Simulation summary

At the DFT-PBEsol level, tetragonal lead manganese selenide (PbMnSe2) (space group I4_1/amd) shows a magnetization M of 0.00 μB/atom.
At the PET-MAD-S 1.6 (machine-learned potential) level, a 2D slab of niobium tungsten sulfide (NbW3S8) (uniaxial strain ε_xx = -2.4%, x ∥ shortest lattice vector) shows a strain energy of 6.182 meV per atom and a σ_2D (uniaxial, tensile positive) of -2.927 N/m.
According to rev-vdW-DF2, hexagonal tungsten molybdenum sulfide (WMoS4) (space group P-6m2) (pressure: 4 GPa) has a unit-cell edge length a of 3.137 Å, a cell length c of 11.83 Å, a ρ of 6.723 g/cm^3 and an average nearest-neighbor distance ⟨d_NN⟩ of 2.401 Å.
According to PET-OMat-S (machine-learned potential), ZrTi2VSi4 (space group Pmmm) has a formation energy per atom of -0.44 eV/atom.
At the DFT-PBEsol level, tetragonal AsHZn2 (space group P4/mmm) shows a formation energy per atom of 0.15 eV/atom.
According to DFT-PBEsol, YRu3Si2 (space group P6/mmm) (-1.5% biaxial strain in the (10-10) plane) (remark: doubtful) has a mean density of states in a window of roughly ±0.2 eV centred on E_F of 0.764 states/eV per atom.
According to DFT-PBE, cubic double perovskite CrO6ReSr2 ((111) plane strained biaxially by -3.6%) (remark: doubtful) has a magnetization M of 0.10 μB/atom. Measurements on CrO6ReSr2 (Fm-3m) find a saturation moment per atom of 0.129 μB (film, magnetometry).
According to DFT-PBE, orthorhombic titanium cobalt germanide (TiCoGe2) (space group Pmn2_1) has a mean atomic volume of 14.7 Å3/atom.
According to DFT-PBE, RuCoIr2Si8 (space group P2/m) (+3% uniaxial strain along [010]) has a mean density of states in a window of roughly ±0.4 eV centred on E_F of 0.445 states/eV per atom, a strain energy of 2.047 meV per atom and a tension-positive uniaxial stress of 1.392 GPa.
According to DFT-PBEsol, orthorhombic nickel silicide (NiSi) (space group Pmmn) has a compression modulus of 188 GPa. When NiSi (Pmmn) is measured, the bulk modulus is 162 GPa (powder, 300 K, diamond anvil cell XRD to 44 GPa).
According to CHGNet 0.3.0 (machine-learned potential), tetragonal cobalt nickel silicide (CoNi2Si6) (space group I4/mmm) (pressure: 3 GPa) has a mean atomic volume of 12.8 Å3/atom.
At the PBEsol+D3 level, monoclinic indium gallium antimonide (In5GaSb6) (space group C2/m) (shear strain of +3.6% between the [010] and [001] directions) shows a mean density of states in a window of roughly ±0.4 eV centred on E_F of 0.539 states/eV per atom.
At the DFT-PBE level, andalusite (Al2O5Si) shows a directionally averaged hole effective mass (harmonic mean) of 3.204 m_0.
According to DFT (r2SCAN), rhombohedral double perovskite Ba2BiO6Ta (remark: doubtful) has a directionally averaged hole effective mass (harmonic mean) of 0.405 m_0.
According to DFT-PBEsol, BaPbTi2O6 (space group Amm2) has a formation energy per atom of -2.84 eV/atom.
According to MACE-MPA-0 (machine-learned potential), cubic Li3Pb intermetallic (space group Fm-3m) has a mean atomic volume of 19.2 Å3/atom. As measured, it has a volume of 18.69 Å³/atom (diffraction).
At the DFT (LDA) level, tetragonal AsGa3Sb2 (space group I-4m2) ((001) plane strained biaxially by +4.5%) shows a mean atomic volume of 26.9 Å3/atom.
At the SevenNet-l3i5 (machine-learned potential) level, Ru4GeSn3 (space group R3) shows a compression modulus of 129 GPa.
According to PET-OMAD-S (machine-learned potential), cubic zirconium selenide (ZrSe2) (space group Fm-3m) has a mean atomic volume of 22.9 Å3/atom.
According to PET-OMat-S (machine-learned potential), cubic Be4MnZn intermetallic (space group F-43m) has a formation energy per atom of -0.08 eV/atom.
According to DFT-PBE, HfWSbP (space group Imm2) (+1.2% biaxial strain in the (001) plane) has a longest center-to-vertex distance in the Sb coordination polyhedron of 2.895 Å and an out-of-plane strain ε_⊥ for the (001) orientation of -1.260 %.
According to DFT (LDA), monoclinic yttrium scandium nitride (YSc2N3) (space group C2/m) has a mean density of states in a window of roughly ±0.4 eV centred on E_F of 0.045 states/eV per atom.
At the DFT-PBEsol level, Mo5RuAl2 (space group P-4m2) (-1.6% biaxial strain in the (110) plane) shows a unit-cell edge length a of 4.885 Å, a cell length c of 4.837 Å, a ρ of 9.137 g/cm^3, an average nearest-neighbor distance ⟨d_NN⟩ of 2.496 Å, a shortest bond length from Al to its first coordination sphere of 2.694 Å and a longest center-to-vertex distance in the Al coordination polyhedron of 2.761 Å.
At the DFT-PBEsol level, tetragonal manganese nickel nitride (Mn3NiN) (space group P4/mmm) shows a mean density of states in a window of roughly ±0.2 eV centred on E_F of 0.903 states/eV per atom, an electron spin polarization in an energy window around E_F of 52.90 % and a largest local spin magnetic moment μ_spin of 3.247 μ_B.
According to DFT-PBEsol, tetragonal gadolinium iron germanide (GdFe2Ge2) (space group I4/mmm) has a mean atomic volume of 15.7 Å3/atom.
At the rev-vdW-DF2 level, Mg4GeSiO8 (space group P3m1) (-0.8% uniaxial strain along [0001]) shows a theoretical bandgap of 4.05 eV.
According to GFN1-xTB (tight binding), orthorhombic AsB4N3 (space group Pmm2) has a theoretical lowest direct band-gap energy E_dir of 2.414 eV.
According to PBE0, tetragonal lead aluminum tantalum oxide (Pb2AlTaO6) (space group P4/mmm) has a theoretical bandgap of 3.27 eV.
According to DFT (r2SCAN), CoRu2Cu (space group P-6m2) has a theoretical bandgap of 0.00 eV.
According to GFN1-xTB (tight binding), trigonal GeSi5 (space group P3m1) (pressure: 4 GPa) (remark: without LO-TO splitting) has a top zone-centre optical mode of 481 cm⁻¹.
According to PET-OMat-S (machine-learned potential), tetragonal cobalt gallium telluride (CoGa2Te4) (space group P-42m) has a compression modulus of 31 GPa.
According to rev-vdW-DF2, trigonal Au2Ge2Te5 (space group P-3m1) has a mean atomic volume of 26.6 Å3/atom.